| Crystal | Space group | System | Theory | Result | experiment |
|---|---|---|---|---|---|
| W2S3Se | - | two-dimensional structure | GGA-PBEsol | calculated minimum direct band gap 1.839 eV | - |
| Pt2CuAl | I-4m2 | - | GGA-PBE | density of electronic states g(E) within roughly 0.2 eV on either side of the Fermi level 0.380 states/eV per atom; mean Fermi velocity ⟨vF⟩ 6.675 10⁵ m/s | - |
| TaW2MoSe8 | Pmm2 | +1% biaxial strain in the (010) plane | GFN1-xTB (tight binding) | mean atomic volume 19 Å3/atom | - |
| MgCdW2O6 | Pmn21 | -2.4% biaxial strain in the (010) plane | PET-OMAD-S (machine-learned potential) | strain energy Es 10.40 meV atom⁻¹; mean in-plane stress (negative in compression) -6.785 GPa | - |
| NbSe2 (niobium(IV) selenide) | - | two-dimensional structure, +1% uniaxial strain in its plane, at right angles to a shortest lattice vector | optB88-vdW | work function φ 5.7 eV | - |
| rutile TiO2 | P42/mnm | - | r²SCAN | mean atomic volume 10 Å3/atom | volume = 10.38 Å³/atom (diffraction) |
| CuF2 (copper difluoride) | Pbca | +1% uniaxial strain along [100], other dimensions held | r2SCAN+rVV10 | magnetic moment per atom 0.0 μB per atom | - |
| wurtzite boron nitride | - | -3% biaxial strain in the (10-10) plane, other dimensions held | HSE06@PBE | calculated minimum direct band gap 9.697 eV | BN (hexagonal layered, P63/mmc): smallest direct gap = 6.36 eV (film, 300 K, photocurrent excitation spectroscopy) |